Computed values

LDA gives L10 FePd a net moment of 1.65 μB/atom. When Fe0.5Pd0.5 (alloy, Fm-3m) is measured, the saturation moment per atom is 1.604 μB.

PBEsol predicts that trigonal BHfW in P3m1, no. 156 (remark: without LO-TO splitting) has a top optical phonon of 656 cm-1.

PBEsol predicts that monoclinic Ge₂NbNiSi₂ in C2, no. 5 (pressurized to 5 GPa) has a lattice constant a of 4.622 Å, a lattice constant b of 8.147 Å, a lattice constant c of 4.968 Å, a density of 6.961 g/cm³ and a mean distance to the nearest neighbour of 2.588 Å.

PBE predicts that tetragonal Hf₃K₂La₂O₁₀ in I4/mmm, no. 139 has a volume of 15.3 Å³/atom.

PBEsol gives hexagonal CaCu₅ in P6/mmm, no. 191 (ε_biax = -0.5% in the (11-20) plane) a volume of 14.4 Å³/atom.

GFN1-xTB (tight binding) gives cubic Sn in Pm-3m, no. 221 (initialized in the R-3m phase) an energy relative to the Pm-3m structure of -16.32 meV/atom.

WC gives HfNiSi2 in Pmn21 (+1% biaxial strain in the (001) plane) a density of states within about 0.2 eV of the Fermi level of 0.297 states/eV per atom, an energy relative to the unstrained cell of 2.778 meV/atom and a mean in-plane stress, positive in tension of 3.113 GPa.

PBE gives tetragonal CaO₆SrZr₂ in P4/mmm, no. 123 a lattice constant a of 5.878 Å, a lattice constant c of 4.156 Å, a density of 4.696 g/cm³ and a mean distance to the nearest neighbour of 2.250 Å.

PET-OMat-S (machine-learned potential) predicts that orthorhombic C₄HfY in Pmmm, no. 47 (ε_biax = +0.5% in the (001) plane) has an energy relative to the unstrained cell of 0.894 meV/atom and a mean in-plane stress, positive in tension of 2.717 GPa.

SevenNet-0 (machine-learned potential) gives trigonal AsSb₆SiZr₁₀ in P-31m, no. 162 a volume of 21.4 Å³/atom.

PBE+D3(BJ) predicts that monoclinic C₂I₂SrZr in Cm, no. 8 has an energy of formation of -0.80 eV/atom.

PET-OMAD-S+D3(BJ) (machine-learned potential) gives InGaSe2 in P-6m2 (remark: without LO-TO splitting) a top optical phonon of 293 cm-1.

rVV10 gives orthorhombic O₁₂Re₃W in Pmm2, no. 25 (under uniaxial strain of +1.6% in the [100] direction) an energy relative to the unstrained cell of 2.450 meV/atom and a uniaxial stress, positive in tension of 3.674 GPa.

PBEsol predicts that monoclinic GeLa₂O₇Si in Cm, no. 8 has a hole mass (harmonic mean over directions) of 1.482 m_e.

PET-MAD-S 1.6 (machine-learned potential) predicts that triclinic BiF₁₂Li₂Sb in P-1, no. 2 has a bulk modulus of 20 GPa.

MACE-MPA-0 (machine-learned potential) gives orthorhombic FeMnNiO₄ in Imma, no. 74 (under uniaxial strain of +0.8% in the [100] direction) a volume of 11.1 Å³/atom.

MACE-MPA-0 (machine-learned potential) gives NiAs-type MoN in P6₃/mmc, no. 194 (under uniaxial strain of +1% in the [0001] direction) a volume of 10.3 Å³/atom. As measured, unstrained MoN (P63mc) has a volume of 10.01 Å³/atom (diffraction).

PBEsol gives orthorhombic FeN₃Th₂ in Immm, no. 71 a density of states within about 0.4 eV of the Fermi level of 0.426 states/eV per atom.

PBE+D3(BJ) gives orthorhombic AsGaIn₂P₂ in Imm2, no. 44 a lowest optical phonon at the zone centre (negative if imaginary) of 64.12 cm⁻¹.

PBE+D3(BJ) predicts that hexagonal AgAlO₂ in P6₃/mmc, no. 194 (ε_biax = +1.5% in the (0001) plane) has a volume of 11.5 Å³/atom. Experimentally, unstrained AgAlO2 (P63/mmc) has a volume of 11.09 Å³/atom (diffraction).

PBEsol predicts that HfMn6Sn6 in P6/mmm has a density of 9.396 g/cm³, a mean distance to the nearest neighbour of 2.699 Å, a lattice constant a of 5.315 Å, a lattice constant c of 8.817 Å and a mean distance from the Hf site to its 20 nearest neighbours of 3.272 Å. In the lab, it shows a = 5.449, c = 8.977 Å (300 K, neutron powder diffraction).

LDA gives TaW2ReS8 in P-6m2 (remark: doubtful: it includes the strain energy of another functional's geometry) an energy of formation of -0.92 eV/atom.

PBE predicts that ZrGeSi4N8 in R3m has a lattice constant a of 5.736 Å, a lattice constant c of 14.33 Å, a density of 4.738 g/cm³, a mean distance to the nearest neighbour of 1.871 Å, a shortest distance from Si to its first shell of neighbours of 1.762 Å and a longest distance from Si to its first shell of neighbours of 1.987 Å.

PBEsol gives tetragonal Ga₄InP₅ in I-4, no. 82 a hole mass (harmonic mean over directions) of 0.194 m_e, a shear modulus (Hill average) of 47.94 GPa, a Young's modulus (Hill average) of 120.0 GPa, an elastic constant C11 of 134.5 GPa and an elastic constant C12 of 47.96 GPa.